{"formula": "VNi2Ge", "sg": "#11", "xc": "DFT-LDA", "remark": "doubtful: it includes the strain energy of another functional's geometry", "heat of formation [eV/atom]": -0.27}
{"formula": "C4F12O5Sb2", "sg": "#15", "case": "at p = 4 GPa", "xc": "r²SCAN+D3(BJ)", "cell volume per atom [Å³/atom]": 11.5, "experiment": "C4F12O5Sb2 (C2/c) at ambient pressure: volume 14.76 Å³/atom (diffraction)"}
{"formula": "LuOF", "sg": "R-3m", "xc": "GGA-PBEsol", "electron effective mass [m₀]": 0.40}
{"formula": "CaZn2O3", "sg": "#119", "xc": "AM05", "electron effective mass [m₀]": 0.27}
{"formula": "BeCdHgSe3", "sg": "#156", "xc": "GGA-PBEsol", "c33 [GPa]": 114.0, "c44 [GPa]": 17.43, "Voigt-Reuss-Hill Poisson ratio ν_VRH": 0.354, "polycrystalline longitudinal elastic wave velocity v_l [km s⁻¹]": 3.556, "v_t (polycrystal) [km s⁻¹]": 1.688, "Debye temperature Θ_D from the average sound velocity [K]": 194.6}
{"formula": "In3AlGa2P3Sb3", "sg": "#159", "xc": "N12", "relative energy taking the P31m atomic ordering with 67% unlike-species pairs as zero [meV/atom]": -0.003}
{"formula": "Sr3PbH2", "sg": "Cmcm", "xc": "PBEsol+D3(BJ)", "remark": "doubtful: the gap is so narrow that the bands may be crossed or inverted", "calculated bandgap energy [eV]": 0.09}
{"formula": "RbMoTeO6", "sg": "P-31c", "xc": "GGA-PBEsol", "cell volume per atom [Å³/atom]": 16.9}
{"formula": "Sb2GaP2As", "sg": "#44", "case": "in the In2GaP2As lattice", "xc": "GGA-PBEsol", "electronic density of states near the Fermi level (within about 0.2 eV) [states/eV per atom]": 0.501}
{"formula": "MnCu4ZnAlGa", "sg": "#123", "case": "in the MnCu4ZnInGa lattice", "xc": "GGA-PBEsol", "avg. NN distance r_NN [Å]": 2.603, "average distance from the Al site to its 12 nearest neighbors [Å]": 2.671}
{"formula": "GaAl4As5", "sg": "I-4m2", "xc": "vdW-DF", "remark": "doubtful: it includes the strain energy of another functional's geometry", "heat of formation [eV/atom]": -0.54}
{"formula": "Al2BiSbO8", "sg": "#71", "xc": "MS1", "heat of formation [eV/atom]": -1.97}
{"formula": "Rh2O3(III)-type diindium trioxide", "xc": "GGA-PBEsol", "remark": "without LO-TO splitting", "highest optical phonon frequency at Γ [cm-1]": 595, "experiment": "In2O3 (Ia-3): highest zone-centre phonon 636 cm⁻¹ (at 10 K, by Raman spectroscopy, on a single crystal)"}
{"formula": "Sc2Si4O11", "sg": "#2", "case": "at p = 1.5 GPa", "xc": "rev-vdW-DF2", "cell volume per atom [Å³/atom]": 14.2}
{"formula": "MgCd2Te3", "sg": "#44", "xc": "GGA-PBEsol", "Hill-averaged shear modulus G_H [GPa]": 13.09, "Hill Young's modulus E_H [GPa]": 35.38, "Voigt-Reuss-Hill Poisson ratio ν_VRH": 0.351, "polycrystalline longitudinal elastic wave velocity v_l [km s⁻¹]": 3.328, "v_t (polycrystal) [km s⁻¹]": 1.594}
{"formula": "CoCu4In3", "sg": "#156", "xc": "SCAN+rVV10", "electronic density of states near the Fermi level (within about 0.2 eV) [states/eV per atom]": 0.439, "spin polarisation in the vicinity of the Fermi level [%]": -33.16, "maximum atom-resolved spin moment [μ_B]": 1.994}